crystal	space group	case	method	computed band gap [eV]	expt.
YSAt	P21/m, No. 11	-	LDA	2.11	-
Hg2ZnSeTe2	Imm2, No. 44	at 3 GPa	HSE06	0.50	-
Ga2PAs	P3m1	-	HISS	1.99	Ga2PAs (alloy, F-43m): band gap = 2.0 eV (300 K)
SrRhGa	P4/nmm	+1.5% biaxial strain in the (001) plane	HISS	0.00	-
SiGeO4	I-4	-	PBEsol	4.74	-
Ca2Pd2Cu	Immm, No. 71	-	optB88-vdW	0.00	-
Li3NbS3Te	R3m, No. 160	-2% biaxial strain in the (0001) plane	GLLB-SC	3.58	-
GaAl3N4	C2/m	-	PBEsol	3.12	Al0.75Ga0.25N (alloy, wurtzite, P63mc): band gap = 5.25 eV (film, 300 K, deep-UV photoluminescence)